SevenNet-0 (machine-learned potential) run on trigonal CdBe5S4Te2 in P3m1 finished: cell volume per atom = 19.0 Å³ per atom
AM05 run on hexagonal CeCuGe in P63/mmc finished: DOS within ~0.2 eV of EF = 2.764 states/eV per atom, DOS spin polarization near EF = 72.93 %, largest local spin magnetic moment μ_spin = 0.667 μ_B [experiment: ordered moment 1.11 μB (for Ce, 1.5 K, neutron powder diffraction)]
r2SCAN+D3(BJ) run on monoclinic LiHgBr3 in C2/m, (001) biaxial strain, ε = +0.5% finished: lowest optical phonon frequency at Γ (imaginary shown as negative) = 11.60 cm^-1
optB88-vdW run on Pb2Ge2STe3 in R3m (remark: doubtful: it includes the strain energy of another functional's geometry) finished: enthalpy of formation = -0.30 eV/atom
DFT-LDA run on orthorhombic FeRu3Al8 in Immm finished: cell volume per atom = 13.1 Å³ per atom
PET-MAD-S 1.6 (machine-learned potential) run on ZrNbRu in I4mm finished: K0 = 143 GPa
r2SCAN meta-GGA run on tetragonal MnZn2CoSe4 in P-42m, [001] axis strained uniaxially by -0.75% (remark: without LO-TO splitting) finished: highest phonon wavenumber at q = 0 (without LO–TO splitting) = 255 cm^-1
r2SCAN meta-GGA run on rhombohedral BSiPN4 in R3, (10-10) biaxial strain, ε = +3% finished: static εr = 6.5
HSE06 hybrid DFT run on triclinic BeAg2GeTe3Se in P1, (001) plane strained biaxially by +3%, remaining dimensions unchanged finished: theoretical band-gap energy = 1.22 eV
DFT (PBEsol) run on trigonal InPt2Te3 in P-3m1 finished: density = 10.43 g/cc, nearest-neighbor distance averaged over all atoms = 2.778 angstrom, unit cell dimension a = 4.038 angstrom, cell length c = 10.01 angstrom, average of the 6 shortest interatomic distances from the Pt site = 2.752 angstrom
DFT (PBEsol) run on monoclinic Sr2SnO4 (strontium orthostannate) in P21/m, at 4 GPa finished: cell volume per atom = 16.3 Å³ per atom
LAK run on 1T-manganese diselenide in P-3m1 (remark: doubtful: it includes the strain energy of another functional's geometry) finished: enthalpy of formation = -0.56 eV/atom [experiment: MnSe2 (Pa-3): formation enthalpy -180.5 kJ/mol (single crystal, 298.15 K, recalculated from 630-760 K with estimated heat capacity, emf)]